La₂TiO₅ (space group Pnma), uniaxial strain ∥ [100]: +0.8%
functional: r2SCANh
theoretical smallest valence-to-conduction band gap at the same k-point: 4.882 eV

Ge2PBr, sheet
functional: HSE03
theoretical smallest valence-to-conduction band gap at the same k-point: 1.606 eV

TiSiC₂ (space group P3m1)
functional: HSE06 hybrid DFT
theoretical smallest valence-to-conduction band gap at the same k-point: 1.672 eV

cubic SrTiO₃, (001)-plane biaxial strain: +1.6%
functional: PBE0
theoretical smallest valence-to-conduction band gap at the same k-point: 4.339 eV
lab value: unstrained SrTiO3 (Pm-3m): smallest direct gap 3.74 eV (photoelectrolysis quantum efficiency)

GeSi₅N₈ (space group Pm)
functional: r2SCAN meta-GGA
theoretical smallest valence-to-conduction band gap at the same k-point: 4.601 eV

β-SiBr₄, (100)-plane biaxial strain: +1%
functional: DFT-LDA
theoretical smallest valence-to-conduction band gap at the same k-point: 3.894 eV

TiZrSi2O8 (space group I-4)
functional: DFT (PBEsol)
theoretical smallest valence-to-conduction band gap at the same k-point: 2.450 eV

anatase-type ZrO₂
functional: HSE06@PBE
theoretical smallest valence-to-conduction band gap at the same k-point: 6.062 eV
lab value: ZrO2 (monoclinic, P21/c): smallest direct gap 5.3 eV (electron energy loss spectroscopy)

γ-In2S3 (space group P-3m1)
functional: GW (G₀W₀@LDA)
theoretical smallest valence-to-conduction band gap at the same k-point: 1.810 eV
lab value: In2S3 (β, I41/amd): smallest direct gap 2.03 eV (300 K, optical)

layered α-LiAlO₂, (112̄0)-plane biaxial strain: -0.5%
functional: HSE06@PBE
theoretical smallest valence-to-conduction band gap at the same k-point: 8.898 eV

GeSc₂SeTe₃ (space group Imm2), uniaxial strain ∥ [010]: -1.6%
functional: LAK
theoretical smallest valence-to-conduction band gap at the same k-point: 0.637 eV

Au₃Cu₅O₄ (space group C2)
functional: HSE06 hybrid DFT
theoretical smallest valence-to-conduction band gap at the same k-point: 1.603 eV

InGaAl₂N₄ (space group P3m1), under biaxial strain of +2% in the (0001) plane, other dimensions fixed
functional: r2SCAN meta-GGA
theoretical smallest valence-to-conduction band gap at the same k-point: 1.519 eV

rock-salt ScN (space group Fm-3m), +1.2% biaxial strain in the (001) plane
functional: r2SCANh
theoretical smallest valence-to-conduction band gap at the same k-point: 1.976 eV
lab value: unstrained ScN (rock-salt, Fm-3m): smallest direct gap 2.1 eV

InScO₃ (space group R32)
functional: DFT-LDA
theoretical smallest valence-to-conduction band gap at the same k-point: 3.287 eV

Cu₂H₂OS (space group Pm), under biaxial strain of +1.6% in the (001) plane, other dimensions fixed
functional: mBJ
theoretical smallest valence-to-conduction band gap at the same k-point: 0.886 eV